{"compound": "Co5 Ni1", "space_group": "P2/m, #10", "method": "PET-OMat-S (machine-learned potential)", "lowest optical phonon at the zone centre (negative if imaginary) [cm⁻¹]": 122.1}
{"compound": "Ge3 S5 Se1", "space_group": "P3m1, #156", "system": "in the Pt₃SeS₅ lattice", "method": "rVV10", "lowest optical phonon at the zone centre (negative if imaginary) [cm⁻¹]": 36.88}
{"compound": "Ag2 S2 Sr1", "space_group": "I4₁/amd, #141", "system": "under uniaxial strain of +2% in the [110] direction", "method": "HSE06", "lowest optical phonon at the zone centre (negative if imaginary) [cm⁻¹]": 21.63}
{"compound": "tetragonal scheelite BVO", "system": "+3% biaxial (110) strain at constant perpendicular cell length", "method": "PBEsol", "lowest optical phonon at the zone centre (negative if imaginary) [cm⁻¹]": 21.25, "mean electronic relative permittivity": 6.769, "long-wavelength refractive index (mean over directions)": 2.602, "experiment": "unstrained BiVO4 (phase not stated): refractive index = 2.45 (single crystal, at 670 nm, mean refractive index)"}
{"compound": "CsCuF5", "space_group": "C2/m", "system": "on the lattice of CsAgF5", "method": "r2SCAN", "lowest optical phonon at the zone centre (negative if imaginary) [cm⁻¹]": 47.82}
{"compound": "Be1 S4 Zn3", "space_group": "P-43m, #215", "system": "under uniaxial strain of -0.8% in the [001] direction", "method": "r2SCAN", "lowest optical phonon at the zone centre (negative if imaginary) [cm⁻¹]": 96.86, "mean electronic relative permittivity": 5.319, "long-wavelength refractive index (mean over directions)": 2.306, "birefringence (extraordinary less ordinary index)": -0.008}
{"compound": "ZrAl2", "space_group": "P6/mmm", "system": "-4.5% uniaxial strain along [1-100], other dimensions held", "method": "HSEsol", "lowest optical phonon at the zone centre (negative if imaginary) [cm⁻¹]": 148.7}
{"compound": "stishovite (SiO2)", "space_group": "P42/mnm", "system": "-1% uniaxial strain along [100]", "method": "r2SCAN", "lowest optical phonon at the zone centre (negative if imaginary) [cm⁻¹]": 234.2, "mean lattice thermal conductivity at 300 K [W/(m K)]": 92.75, "lattice thermal conductivity across the c axis at 300 K [W/(m K)]": 74.07, "lattice thermal conductivity along the c axis at 300 K [W/(m K)]": 130.1, "mean lattice thermal conductivity at 300 K with a single isotope of each element [W/(m K)]": 95.03, "experiment": "unstrained SiO2 (P42/mnm): thermal conductivity = 80 W/(m K) (single crystal, 295 K, time-domain thermoreflectance)"}
{"compound": "SiSe2", "space_group": "I-42d", "system": "at 6 GPa", "method": "r2SCAN", "lowest optical phonon at the zone centre (negative if imaginary) [cm⁻¹]": 90.82, "mean lattice thermal conductivity at 300 K [W/(m K)]": 8.074, "lattice thermal conductivity across the c axis at 300 K [W/(m K)]": 6.865, "lattice thermal conductivity along the c axis at 300 K [W/(m K)]": 10.49, "mean lattice thermal conductivity at 300 K with a single isotope of each element [W/(m K)]": 8.602}
{"compound": "Cu2 La1 Sn3", "space_group": "P6/mmm, #191", "method": "PBEsol", "lowest optical phonon at the zone centre (negative if imaginary) [cm⁻¹]": -32.02}
{"compound": "EuFCl", "space_group": "P4/nmm", "method": "HSE06", "lowest optical phonon at the zone centre (negative if imaginary) [cm⁻¹]": 78.32}
{"compound": "Ba2 O4 W1", "space_group": "I4/mmm, #139", "method": "HSE06", "lowest optical phonon at the zone centre (negative if imaginary) [cm⁻¹]": 91.29}